{"formula": "β-BaZn₂As₂", "sg": "I4/mmm, No. 139", "xc": "PET-OMAD-S (machine-learned potential)", "volume [Å³/atom]": 22.3, "observed": "BaZn2As2 (Pnma): volume = 23.19 Å³/atom (diffraction)"}
{"formula": "HfNbCN", "sg": "R3m", "xc": "PET-OMAD-S (machine-learned potential)", "volume [Å³/atom]": 11.3}